DFT results

[DFT-HSE06] cubic GeSi7 (110) (No. 215), terminated by 4 Si, with GeSi3 beneath, from the bulk band edges: conduction band minimum below the vacuum level = 4.47 eV
[DFT-HSE06] tetragonal RhTaO4 (101) (No. 109), terminated by a half layer of Rh, with O beneath, from the bulk band edges: conduction band minimum below the vacuum level = 3.91 eV
[DFT-HSE06] orthorhombic La2NiO3F2 (131) (No. 66), OF-terminated, with F beneath, from the bulk band edges: conduction band minimum below the vacuum level = 1.53 eV
[DFT-HSE06] hexagonal BaPdTe (10-12) (No. 194), PdTe-terminated, with 2 Ba beneath, from the bulk band edges: conduction band minimum below the vacuum level = 2.43 eV
[DFT-r2SCAN] cubic BaY2O4 (100) (No. 227), terminated by a half layer of Ba, with 2 O beneath, from the bulk band edges: conduction band minimum below the vacuum level = 0.60 eV
[DFT-r2SCAN] Ag2Al2TeS3 (C2), (110) surface, ending in S over Al, from the bulk band edges: conduction band minimum below the vacuum level = 4.07 eV
[DFT-r2SCAN] Cs2In2(Te4O10)(TeO3)2 (P-1), (11-1) surface, ending in O over O (out of CsO2), CsO (out of CsO2) and Te, from the bulk band edges: conduction band minimum below the vacuum level = 2.58 eV
[DFT-r2SCAN] monoclinic SrCaSiO4 (001) (No. 11), Sr-terminated, with O beneath, from the bulk band edges: conduction band minimum below the vacuum level = -1.45 eV
[DFT-HSE06] spinel ZnGa2O4 (110) (No. 227), terminated by a half layer of O, with a half layer of Ga, a half layer of O and ZnGaO2 beneath, from the bulk band edges: conduction band minimum below the vacuum level = 4.11 eV
[r2SCAN+U] Sr2MnMoO6 (I4/m), (001) surface, ending in O over 2 Sr, from the bulk band edges: conduction band minimum below the vacuum level = 2.10 eV
[r2SCAN+U] tetragonal Mg7NiO8 (201) (No. 123), terminated by a half layer of Mg2O2, with Mg2O2 and MgNiO2 beneath, from the bulk band edges: conduction band minimum below the vacuum level = 1.09 eV
[DFT-r2SCAN] orthorhombic AgTeO2(NO3) (No. 60), (110)-oriented surface, Ag-terminated, with 2 O beneath, from the bulk band edges: conduction band minimum below the vacuum level = 3.93 eV
[DFT-HSE06] MgBe2Se3 (Cc), (010) surface, ending in MgBeSe over Se, from the bulk band edges: conduction band minimum below the vacuum level = 2.76 eV
[r2SCAN+rVV10] tetragonal Ca5TeSe4 (110) (No. 87), CaTe-terminated, with CaSe beneath, from the bulk band edges: conduction band minimum below the vacuum level = 3.11 eV
[r2SCAN+rVV10] trigonal Ca2SnSe3 (10-11) (No. 164), terminated by a half layer of Sn, with Se beneath, from the bulk band edges: conduction band minimum below the vacuum level = 2.54 eV
[DFT-HSE06] tetragonal Na3PS4 (001), terminated by 2 S, with Na beneath, from the bulk band edges: conduction band minimum below the vacuum level = 2.92 eV
[DFT-HSE06] orthorhombic Tb3GaO6 (010) (No. 36), terminated by 2 O, with O beneath, from the bulk band edges (remark: 4f levels left out): conduction band minimum below the vacuum level = 2.41 eV
[DFT-HSE06] ZrPtSn (F-43m), (111) surface, ending in Zr over Pt, from the bulk band edges: conduction band minimum below the vacuum level = 2.38 eV
[DFT-HSE06] LiCrSi2O6 (P21/c), (100) surface, ending in half a plane of O over O, Si, Si, O, 2 O and LiCr, from the bulk band edges: conduction band minimum below the vacuum level = 3.19 eV
[DFT-r2SCAN] trigonal Ba3CaRu2O9 (01-11) (No. 164), CaRu2O6-terminated, with O beneath, from the bulk band edges: conduction band minimum below the vacuum level = 3.89 eV
[DFT-HSE06] orthorhombic BaTe2 (001) (No. 62), Ba-terminated, with Te beneath, from the bulk band edges: conduction band minimum below the vacuum level = 3.24 eV
[r2SCAN+rVV10] CdS (R3m), (10-14) surface, ending in Cd over S, from the bulk band edges: conduction band minimum below the vacuum level = 5.04 eV [measured: CdS (P63mc): electron affinity = 4.8 eV (single crystal, photoemission)]
[DFT-HSE06] InP (100), terminated by a half layer of In, with P beneath, from the bulk band edges: conduction band minimum below the vacuum level = 3.68 eV [measured: electron affinity = 4.3 eV ((100) face, cleaned and annealed surface, UV photoemission)]
[DFT-HSE06] tetragonal AgCuIn2Se4 (110) (No. 82), Se-terminated, with AgIn beneath, from the bulk band edges: conduction band minimum below the vacuum level = 4.95 eV
[DFT-r2SCAN] monoclinic Zn3TeS2 (010) (No. 9), ZnTeS-terminated, with Zn beneath, from the bulk band edges: conduction band minimum below the vacuum level = 3.74 eV
[r2SCAN+rVV10] triclinic BaCu2SnSeS3 (1-10) (No. 1), Cu-terminated, with 2 S beneath, from the bulk band edges: conduction band minimum below the vacuum level = 4.15 eV
[DFT-r2SCAN] ZnC2O4 (P21/c), (011) surface, ending in O over O and C, from the bulk band edges: conduction band minimum below the vacuum level = 4.12 eV
[DFT-r2SCAN] tetragonal Cu2HgO4 (001) (No. 141), terminated by a half layer of Hg, with 2 O beneath, from the bulk band edges: conduction band minimum below the vacuum level = 5.17 eV
[DFT-HSE06] rhombohedral Cd4SeS3 (10-116) (No. 160), Cd4SeS3-terminated, with Cd4SeS3 beneath, from the bulk band edges: conduction band minimum below the vacuum level = 4.58 eV
[DFT-HSE06] orthorhombic CdP2 (110) (No. 33), Cd-terminated, with CdP2 beneath, from the bulk band edges: conduction band minimum below the vacuum level = 3.04 eV
[DFT-HSE06] orthorhombic LaAsS3 (010) (No. 33), S-terminated, with 2 S beneath, from the bulk band edges: conduction band minimum below the vacuum level = 2.99 eV
[DFT-r2SCAN] monoclinic SrZnTeO5 (001) (No. 15), terminated by a half layer of SrZnO, with 2 O beneath, from the bulk band edges: conduction band minimum below the vacuum level = 3.45 eV